DFT results

BaSb$_2$O$_6$ (P$\bar{3}$1m); revTPSS; volume: 16.0 Å³/atom; vs experiment: volume = 15.59 Å³/atom (294 K, diffraction)
PdNiGe$_2$ (Pmn2$_1$); PET-OMat-S (machine-learned potential); volume: 15.2 Å³/atom
Sn$_3$Ge$_6$Si (R3m), -1% equibiaxial strain in (0001); PBEsol; volume: 25.6 Å³/atom
In4PAs2Sb (Cm); r2SCAN; volume: 29.4 Å³/atom
RuCo3 (Cmc21); PBE; volume: 11.5 Å³/atom
Ag$_3$Cu$_2$NiSn$_2$ (Pmm2), -1.5% equibiaxial strain in (001); PBEsol; volume: 15.7 Å³/atom
Nb$_5$MoN$_6$ (P$\bar{6}$m2), +1.6% equibiaxial strain in (0001); MACE-MPA-0 (machine-learned potential); volume: 11.0 Å³/atom
SrAu$_5$ (P6/mmm); PET-OMat-S (machine-learned potential); volume: 21.9 Å³/atom; vs experiment: volume = 21.10 Å³/atom (diffraction)
BiTe (P$\bar{3}$m1), +1.6% equibiaxial strain in (0001); PET-OMat-S+D3(BJ) (machine-learned potential); volume: 34.2 Å³/atom; vs experiment: unstrained BiTe (P-3m1): volume = 33.89 Å³/atom (diffraction)
Sc$_3$GaAl$_2$N$_6$ (Cm); r2SCAN; volume: 12.6 Å³/atom
LiNbO3-type ZnGeO$_3$ (R3c), -2% equibiaxial strain in (0001); PBEsol; volume: 9.3 Å³/atom
Ba$_3$ZrTi$_2$O$_9$ (P4mm); rigid-ion Morse (force field) (remark: doubtful); volume: 13.5 Å³/atom